At the SevenNet-l3i5 (machine-learned potential) level, Pb5C3Ge2 (P3m1, trigonal) shows a ΔHf of 1.05 eV atom⁻¹.

According to PBE+D3(BJ), Mg2PCl (R3m, rhombohedral) has an electron effective mass m* of 0.19 mₑ.

At the LDA (VWN) level, hcp magnesium (P63/mmc, hexagonal) (at 3 gigapascals) shows a mean magnitude of the group velocity on the Fermi surface of 9.995 10⁵ m/s.

According to optB88-vdW, W3Re (Pm-3n, cubic) (-3% biaxial strain parallel to (001)) has a D(E) averaged from about 0.2 eV below to about 0.2 eV above EF of 0.774 states/eV per atom.

According to MACE-MPA-0 (machine-learned potential), Hf7ZrN8 (P-6m2) has a V/N of 11.7 Å³ per atom.

According to PBEsol, a nanosheet of Pb2SSe (biaxial in-plane strain ε = +1%) has a computed energy band gap of 1.29 eV.

At the r2SCAN level, Ca3Fe2MnO8 (P21, monoclinic) shows a net magnetization of 0.00 Bohr magnetons per atom.

At the PBEsol level, rutile SnO2 (P42/mnm) (remark: without LO-TO splitting) shows a maximum zone-center phonon frequency (no LO-TO splitting) of 733 1/cm. In experiments on SnO2 (P42/mnm), the highest zone-centre phonon is 773 cm⁻¹ (rutile (cassiterite), Raman).

At the HSE06@PBE level, a nanosheet of MgH2O2 shows a computed Eg^dir of 5.000 eV.

At the GFN1-xTB (tight binding) level, Ga4P3As (Amm2, orthorhombic) (at 3 gigapascals) shows a V/N of 21.9 Å³ per atom.

At the PBEsol level, GeSi2O6 (C2, monoclinic) ([001] axis strained uniaxially by -1.6%) shows a longest center-to-vertex distance in the Si coordination polyhedron of 1.641 Å and a mean transverse normal strain of 0.393 %.

According to HSE06@PBE, Cs2Pb2F3Br3 (Pmm2) has a computed Eg^dir of 3.688 eV.

At the r2SCAN level, anatase titanium dioxide (I41/amd, tetragonal) (+3% biaxial strain parallel to (001)) shows a computed energy band gap of 2.28 eV. In experiments on unstrained TiO2 (anatase, I41/amd), the band gap is 3.2 eV (bulk).

At the PET-MAD-S 1.6 (machine-learned potential) level, AsGaS2Te (Imm2, orthorhombic) (remark: doubtful: it relaxed to a cell whose proportions differ from the given one's by over 8%) shows a softest optical mode frequency at q = 0 (negative if unstable) of -188.2 1/cm.

At the PET-MAD-S 1.6 (machine-learned potential) level, rock-salt lanthanum phosphide (Fm-3m, cubic) shows a V/N of 27.4 Å³ per atom. As measured, it has a volume of 27.18 Å³/atom (diffraction).

At the PBEsol level, GeSiCSn (Pmm2, orthorhombic) shows an a-axis lattice constant of 3.146 Å, a unit-cell parameter b of 4.040 Å, a unit cell dimension c of 5.643 Å, a mass density of 5.358 g/cc and an avg. NN distance rNN of 2.105 Å.

At the HSE06 level, cobalt triantimonide (Im-3, cubic) shows a computed Eg^dir of 0.746 eV. Experimentally, it has a band gap of 0.23 eV (skutterudite).

According to TPSS, RhCu (Pm-3m, cubic) (at 12 gigapascals) (remark: doubtful: it includes the strain energy of another functional's geometry) has an enthalpy difference with respect to the Cmmm structure of -13.84 meV/atom.

According to GFN1-xTB (tight binding), Nb2WMoSe8 (Pmm2, orthorhombic) ([001] axis strained uniaxially by -0.75%) has a V/N of 18.3 Å³ per atom.

According to LDA (VWN)+SOC, RhPtCuAl (F-43m) (at 3 GPa) has a computed energy band gap of 0.00 eV.

At the MACE-MPA-0 (machine-learned potential) level, CrFeGa2 (P4/mmm, tetragonal) ([110] axis strained uniaxially by +1.6%) shows a total energy per atom referenced to zero strain of 1.511 meV/atom and a uniaxial stress σ (positive in tension) of 2.212 GPa.

At the PBEsol level, MnFeCo2 (P2/m, monoclinic) (remark: doubtful) shows a D(E) averaged from about 0.2 eV below to about 0.2 eV above EF of 1.290 states/eV per atom.

According to PBE, wurtzite magnesium oxide (P63mc, hexagonal) (shear strain of +3.6% between the [1-100] and [0001] directions) has a softest optical mode frequency at q = 0 (negative if unstable) of 186.3 1/cm, an average high-frequency dielectric constant of 2.985 and a n_avg (long-wavelength limit, mean over directions) of 1.728. When unstrained MgO (Fm-3m) is measured, the electronic permittivity is 2.95 (square of refractive index). When unstrained MgO (periclase, Fm-3m) is measured, the refractive index is 1.74 (visible light).

At the r2SCAN level, Ba2LaNbO6 (C2/m, monoclinic) (-1.2% biaxial strain parallel to (001)) (remark: without LO-TO splitting) shows a maximum zone-center phonon frequency (no LO-TO splitting) of 770 1/cm.